Compound & Symmetry & System & Functional & Remark & Result & measured \\
\hline
TlSbO2 & P4mm & -1.5% biaxial strain in the (001) plane & r2SCAN+D3(BJ) & - & theoretical smallest direct gap 2.024 eV & - \\
Li$_{2}$IrReO$_{6}$ & R3 & under biaxial strain of -2% in the (0001) plane & PBEsol & doubtful: the gap is so narrow that the bands may be crossed or inverted & theoretical band gap 0.08 eV & - \\
tin(IV) oxide & Fd$\bar{3}$m & - & r2SCAN+D3(BJ) & - & mean electron effective mass 0.30 electron masses & SnO2 (rutile, P42/mnm): electron mass 0.24 m_e \\
Fe$_{4}$PtNi$_{3}$ & Cmmm & uniaxially strained by +2% along [010] & EAM (force field) & - & volume 11.5 Å³ per atom & - \\
NbSiC$_{2}$ & P3m1 & - & PBEsol & - & density 4.957 g/cm³; mean distance to the nearest neighbour 1.960 Å; lattice constant a 3.208 Å; lattice constant c 10.90 Å; mean distance from the Nb site to its 4 nearest neighbours 2.064 Å & - \\
NaZnP & P4/nmm & uniaxially strained by +1.5% along [001] & PBEsol & - & lattice constant a 3.997 Å; lattice constant c 6.949 Å; density 3.570 g/cm³; mean distance to the nearest neighbour 2.651 Å; shortest distance from P to its first shell of neighbours 2.476 Å; longest distance from P to its first shell of neighbours 2.476 Å & unstrained NaZnP (P4/nmm): a = 4.066 Å \\
Sc2Ge2Te5 & P-3m1 & - & rev-vdW-DF2 & - & mean electron effective mass 0.49 electron masses & - \\
BaSrCaMgSi2O8 & P3m1 & +1.5% uniaxial strain along [0001] & rigid-ion Morse (force field) & - & volume 13.3 Å³ per atom & - \\